CaIrF6·2H2O (P21/c): calculated and measured properties

### Volume
| source | value | notes |
|---|---|---|
| lab | 10.93 Å³/atom | 296 K, diffraction |
| r2SCAN | 10.7 Å³/atom | calculated |